γ-germanium(IV) nitride in Fd-3m
functional: rev-vdW-DF2
polycrystalline shear modulus G: 162 GPa
isotropic modulus of elasticity E: 390 GPa
ν_iso: 0.203
elastic stiffness coefficient c11: 358 GPa
elastic stiffness coefficient c12: 149 GPa
elastic stiffness coefficient c13: 149 GPa
observed: shear modulus 188 GPa (laser ultrasonics)

C1b MnNiSb
functional: PBE
V/N: 17.2 Å³/atom
observed: volume 17.35 Å³/atom (diffraction)

rock-salt YbS in Fm-3m
functional: PBE0
calculated min. direct gap: 1.94 eV

hexagonal titanium diboride
functional: r2SCAN0
elastic stiffness coefficient c33: 506 GPa
elastic stiffness coefficient c44: 287 GPa
elastic stiffness coefficient c66: 319 GPa
observed: C33 440 GPa (hexagonal, single crystal, 298 K), C44 262.6 GPa (single crystal, 300 K), C66 299 GPa (single crystal, 300 K, rectangular parallelepiped resonance)

Sr2Bi2O5 in Pnma
functional: HSE06+D3
lattice constant a: 14.076 angstrom
lattice parameter b: 6.123 angstrom
c lattice constant: 7.548 angstrom
observed: a = 14.307 Å (powder XRD, on the paper's own axes)

Heusler Ni2ZrAl
functional: revPBE
spin magnetic moment of Ni: 0.00 Bohr magnetons

RbPSe6 in Pca21
functional: HSE06
V/N: 31.8 Å³/atom
observed: volume 28.92 Å³/atom (293 K, diffraction)

xenotime-type lutetium orthophosphate
functional: BEEF-vdW
bulk elastic modulus: 134 GPa
observed: bulk modulus 184 GPa (powder, high-pressure X-ray diffraction)

CeNi2Al3 in P6/mmm
functional: PBE0
lattice constant a: 5.343 angstrom
c lattice constant: 4.010 angstrom
observed: a = 5.28, c = 4.04 Å (CaCu5 type superstructure)

CsCl-type TmCd
functional: r2SCAN
longitudinal wave velocity v_l: 3.43 km/s
transverse acoustic velocity: 1.87 km/s
T_D: 208 K

LiGaS2 in Pna21, on the r2SCAN structure
functional: CAM-B3LYP
calculated min. direct gap: 7.02 eV
observed: band gap 3.93 eV (300 K, optical absorption)

Th3P4-type La3S4
functional: revPBE+D3
bulk elastic modulus: 83 GPa
observed: bulk modulus 74 GPa

tistarite (titanium sesquioxide)
functional: r2SCAN+D4
polycrystalline shear modulus G: 97.7 GPa
isotropic modulus of elasticity E: 257 GPa
ν_iso: 0.317
elastic stiffness coefficient c11: 362 GPa
elastic stiffness coefficient c12: 162 GPa
elastic stiffness coefficient c13: 185 GPa
observed: shear modulus 94.5 GPa, Poisson's ratio 0.302 (α-Al2O3 type, 296 K, Hill average of single-crystal constants, ultrasonic pulse)

K6Yb3P5S20 in C2/c
functional: r2SCAN+rVV10
V/N: 27.6 Å³/atom

Ba2YGaTe5 in Cmc21, on the r2SCAN+rVV10 structure
functional: G₀W₀@r2SCAN
calculated E_gap: 1.55 eV
observed: band gap 1.08 eV (powder, diffuse reflectance)

lanthanum copper oxyselenide in P4/nmm, on the r2SCAN structure
functional: B3LYP
calculated E_gap: 3.15 eV
observed: band gap 2.82 eV

lanthanum copper oxysulfide in P4/nmm
functional: r2SCAN0
lattice constant a: 3.980 angstrom
c lattice constant: 8.549 angstrom
observed: a = 3.996, c = 8.517 Å (diffraction)

BaCuB2O5 in C2
functional: HSE06
ΔE_f: -2.34 eV per atom

ZrI3 in Pmmn
functional: PBEsol
ΔE_f: -0.96 eV per atom
observed: ZrI3 (phase not stated): formation enthalpy -397.48 kJ/mol, or -1.0299 eV/atom (298 K)

rock-salt EuS in Fm-3m, on the r2SCAN+rVV10 structure
functional: LAK
calculated E_gap: 0.00 eV
observed: optical gap 1.65 eV (rock salt, 4f-5d transition)

rhombohedral TiF3 in R-3c
functional: vdW-DF3-opt2
calculated E_gap: 0.00 eV

NaBaP3O9 in P212121
functional: LDA
lattice constant a: 5.650 angstrom
lattice parameter b: 10.897 angstrom
c lattice constant: 12.100 angstrom
observed: a = 5.785, b = 11.055, c = 12.278 Å (diffraction, on the paper's own axes)

Pb in Fm-3m
functional: r2SCANh
V/N: 30.8 Å³/atom
observed: volume 30.32 Å³/atom (diffraction)

K3B6O10Br in R3m
functional: RPBE
V/N: 14.2 Å³/atom
observed: volume 13.08 Å³/atom (293 K, diffraction)

zinc-blende HgSe in F-43m
functional: HSEsol
T_D: 157 K
observed: Debye temperature 151 K

CsCeCdSe3 in Cmcm
functional: vdW-DF-cx
ΔE_f: -1.32 eV per atom

B2 TiRu
functional: BEEF-vdW, with its ensemble's spread
ΔE_f: -0.76 eV per atom
observed: formation enthalpy -154 kJ/mol (calorimetry)

BaIn2O4 in P21/c
functional: PBE
ΔE_f: -1.86 eV per atom

alpha-cobalt(II) orthosilicate
functional: BLYP
calculated min. direct gap: 0.20 eV

inverse perovskite lithium barium fluoride
functional: r2SCAN+rVV10
V/N: 12.4 Å³/atom

CsErZnSe3 in Cmcm
functional: rVV10
V/N: 30.1 Å³/atom
observed: volume 29.45 Å³/atom (153 K, diffraction)

Pb2V2O5(SeO3)2 in P-1, on the r2SCAN structure
functional: TASK
calculated E_gap: 2.93 eV
observed: Pb2V2O5(SeO3)2 (triclinic): band gap 2.39 eV